Calculated properties

When AlSc3O6 (space group R3) (-1.5% uniaxial strain along [0001]) is calculated with GGA-PBE, the atomic volume is 11 Å³ per atom.

Measurements on unstrained HgIn (R-3m) find a volume of 24.12 Å³/atom (diffraction). We ran r²SCAN on HgIn (space group R-3m) ((0001) plane strained biaxially by +2.4%) (remark: doubtful: the k-mesh, or the interpolation on it, may be too coarse) and found that its atomic volume is 26 Å³ per atom.

Experiment gives unstrained Sr2TiO4 (I4/mmm) a volume of 13.58 Å³/atom (diffraction). When Ruddlesden-Popper strontium orthotitanate (space group I4/mmm) ((110) plane strained biaxially by +2%) is calculated with rigid-ion Morse (force field), the atomic volume is 14 Å³ per atom.

When titanium monosilicide (space group Cmmm) is calculated with SCAN, the atomic volume is 15 Å³ per atom.

When PZT 50/50 (space group P4/mmm) is calculated with SevenNet-0 (machine-learned potential), the atomic volume is 14 Å³ per atom.

When NaCl-type barium oxide is calculated with rigid-ion Morse (force field), the atomic volume is 21 Å³ per atom.

When monoclinic cobalt monogermanide is calculated with MACE-MPA-0 (machine-learned potential), the atomic volume is 13 Å³ per atom.

When Pd₂Ni₂GeSi₃ (space group Pm) is calculated with r²SCAN, the atomic volume is 14 Å³ per atom.

We ran PET-OMAD-S (machine-learned potential) on HgSiN₂ (space group R3m) and found that its atomic volume is 12 Å³ per atom.

When Sb₄SeTe₅ (space group C2/m) is calculated with PET-OMAD-S (machine-learned potential), the atomic volume is 31 Å³ per atom.

We ran GGA-PBE on WMoO6 (space group P4/mmm) and found that its atomic volume is 14 Å³ per atom.

As measured, LiZnP (F-43m) has a volume of 16.08 Å³/atom (diffraction). We ran MACE-MPA-0 (machine-learned potential) on lithium zinc phosphide (space group F-43m) and found that its atomic volume is 16 Å³ per atom.